Calculated properties

Zr5AlSb3 (No. 193)
functional: r²SCAN
shear modulus: 71.4 GPa
Young's modulus: 178 GPa
Poisson ratio: 0.25
density: 7.37 g/cm³
hydrostatic bulk modulus: 118 GPa
universal anisotropy index: 0.12

BaMn2F6 (P-31m)
functional: r²SCAN+U
shear modulus: 18.4 GPa
Young's modulus: 50.1 GPa
Poisson ratio: 0.36
density: 3.99 g/cm³
hydrostatic bulk modulus: 57.9 GPa
universal anisotropy index: 1.6

TbVO4 (I41/amd)
functional: r²SCAN
shear modulus: 52.9 GPa
Young's modulus: 141 GPa
Poisson ratio: 0.33
density: 5.64 g/cm³
hydrostatic bulk modulus: 140 GPa
universal anisotropy index: 2.8
experimental value: bulk modulus = 122 GPa (zircon, powder, 300 K, high-pressure synchrotron XRD)

Y2Co4GaGe3 (P-4m2)
functional: r²SCAN
shear modulus: 49.8 GPa
Young's modulus: 131 GPa
Poisson ratio: 0.31
density: 7.37 g/cm³
hydrostatic bulk modulus: 115 GPa
universal anisotropy index: 0.35

Ca2ZnAl3 (No. 8)
functional: r²SCAN
shear modulus: 38.7 GPa
Young's modulus: 93.7 GPa
Poisson ratio: 0.21
density: 2.85 g/cm³
hydrostatic bulk modulus: 53.9 GPa
universal anisotropy index: 0.28

Sc2WB6 (No. 191)
functional: r²SCAN
shear modulus: 242 GPa
Young's modulus: 547 GPa
Poisson ratio: 0.13
density: 6.73 g/cm³
hydrostatic bulk modulus: 244 GPa
universal anisotropy index: 0.20

SrAg2GeTe4 (No. 23)
functional: r²SCAN+rVV10
shear modulus: 12.6 GPa
Young's modulus: 33.6 GPa
Poisson ratio: 0.33
density: 6.04 g/cm³
hydrostatic bulk modulus: 31.1 GPa
universal anisotropy index: 0.91

Sc3Ir2Pt (No. 123)
functional: r²SCAN
shear modulus: 66.2 GPa
Young's modulus: 176 GPa
Poisson ratio: 0.33
density: 11.7 g/cm³
hydrostatic bulk modulus: 169 GPa
universal anisotropy index: 0.28

LaPtAl2Si (No. 107)
functional: r²SCAN
shear modulus: 64.6 GPa
Young's modulus: 161 GPa
Poisson ratio: 0.25
density: 7.08 g/cm³
hydrostatic bulk modulus: 106 GPa
universal anisotropy index: 0.05

C4H12O14P2Zn (No. 2)
functional: r²SCAN+rVV10
shear modulus: 17.3 GPa
Young's modulus: 43.3 GPa
Poisson ratio: 0.25
density: 2.27 g/cm³
hydrostatic bulk modulus: 27.5 GPa
universal anisotropy index: 1.4

Mg2Zr2Ti (No. 139)
functional: r²SCAN
shear modulus: 40.5 GPa
Young's modulus: 101 GPa
Poisson ratio: 0.25
density: 4.26 g/cm³
hydrostatic bulk modulus: 66.9 GPa
universal anisotropy index: 1.2

Ta4Nb7 (P-1)
functional: r²SCAN
shear modulus: 44.7 GPa
Young's modulus: 124 GPa
Poisson ratio: 0.39
density: 11.5 g/cm³
hydrostatic bulk modulus: 185 GPa
universal anisotropy index: 0.33

C16H28Cl2N4PdS2 (No. 2)
functional: r²SCAN+rVV10
shear modulus: 4.7 GPa
Young's modulus: 12.4 GPa
Poisson ratio: 0.32
density: 1.65 g/cm³
hydrostatic bulk modulus: 11.1 GPa
universal anisotropy index: 4.9

τ-boride Ni21B6Sb2
functional: r²SCAN
shear modulus: 79.0 GPa
Young's modulus: 213 GPa
Poisson ratio: 0.35
density: 8.86 g/cm³
hydrostatic bulk modulus: 233 GPa
universal anisotropy index: 0.06

Ta2Fe3Sn (No. 194)
functional: r²SCAN
shear modulus: 74.7 GPa
Young's modulus: 195 GPa
Poisson ratio: 0.31
density: 12 g/cm³
hydrostatic bulk modulus: 168 GPa
universal anisotropy index: 0.26

Ba6Mg5Ag (No. 65)
functional: r²SCAN
shear modulus: 9.8 GPa
Young's modulus: 24.7 GPa
Poisson ratio: 0.26
density: 3.59 g/cm³
hydrostatic bulk modulus: 17.5 GPa
universal anisotropy index: 2.1